Compound; Symmetry; System; Method; Remark; Result; lab value
In₄Ga₂P₃As₃; P3m1; at 2 GPa; PET-OMat-S (machine-learned potential); without LO-TO splitting; ω_max(Γ) 353 cm⁻¹; -
tetragonal zircon BiVO4; I41/amd; -; DFT-r2SCAN; without LO-TO splitting; ω_max(Γ) 877 cm⁻¹; highest zone-centre phonon = 858 cm⁻¹ (Raman)
D022 VNi₃; -; uniaxial strain ε = +0.8% along [001]; DFT-r2SCAN; -; lowest optical-branch frequency at the BZ center (negative for an imaginary mode) 211.6 cm⁻¹; -
TaPd; P4/mmm; -; DFT-r2SCAN; -; electrical resistivity at 300 K 14 uOhm cm; -
RbNaCdF₆; P312; -; optPBE-vdW; -; volume 19 A^3/atom; -
Rb₂MgC₂O₆; R3̄m; -; DFT-r2SCAN; -; volume 13 A^3/atom; -
Mg₂GaSi; Amm2; -; DFT-HSE06; -; "DOS near EF (about ±0.2 eV) 0.151 states/eV per atom; mean carrier speed at the Fermi energy 10.59 10⁵ m/s; isotropic shear modulus μ (Hill approximation) 33.62 GPa; Young's modulus (Voigt–Reuss–Hill average) 85.17 GPa; Poisson's ratio (Voigt–Reuss–Hill average) 0.267; longitudinal sound speed in the polycrystalline material 5.801 km s⁻¹"; -
La2Al2TeSe3; Pm; -; PET-OMAD-S (machine-learned potential); -; volume 25 A^3/atom; -